Task: estimate the PBE result for hexagonal MoTiSi2 (#187).
Answer: K0 159 GPa

Q: What does PBE+D3(BJ) give for rocksalt InSe (#225)?
A: The K0 is 57 GPa.
When it is measured, the bulk modulus is 51.2 GPa (rock-salt, high-pressure phase, extrapolated to zero pressure, powder XRD).

Task: estimate the CHGNet 0.3.0 (machine-learned potential) result for cubic Cd3ZnSe4 (#215).
Answer: K0 47 GPa

Q: What does MACE-MPA-0 (machine-learned potential) give for Sr2HfPbO6 (Fm-3m)?
A: The K0 is 144 GPa.

Q: What does PET-OMAD-S (machine-learned potential) give for hexagonal Ir2Cu3Al3 (#187)?
A: The K0 is 162 GPa.

Task: estimate the PET-MAD-S 1.6 (machine-learned potential) result for dhcp Al (relaxed from P63/mmc).
Answer: K0 86 GPa
In experiments on Al (Fm-3m), the bulk modulus is 75 GPa (pure, soft).

Task: estimate the r²SCAN result for NbP (I41md).
Answer: K0 195 GPa
As measured, it has a bulk modulus of 207 GPa (synchrotron XRD in a diamond anvil cell).

Task: estimate the PET-OMat-S (machine-learned potential) result for HgBe4Te5 (I-4).
Answer: K0 51 GPa